Simulation summary

We ran Stillinger-Weber (force field) on cadmium telluride and found that its atomic volume is 34 Å³ per atom. In experiments on it, the volume is 34.01 Å³/atom (diffraction). When cotunnite-type calcium hydride(010) (3.5-Å-thick slab) is calculated with SCAN (remark: doubtful: it includes the strain energy of another functional's geometry), the γ_surf is 0.6 J m⁻². We ran GGA-PBEsol on the (100) surface of TiCrO4 in Pmn21 (4.4 Å film) and found that its highest spin magnetic moment among all atomic sites is 2.046 Bohr magnetons. When FeMoSi₂(100) in P2₁, monoclinic (13.9-Å-thick slab) is calculated with GGA-PBE, the DOS near EF (about ±0.2 eV) is 0.785 states/eV per atom, the spin polarisation in the vicinity of the Fermi level is -1.84 % and the highest spin magnetic moment among all atomic sites is 1.705 Bohr magnetons.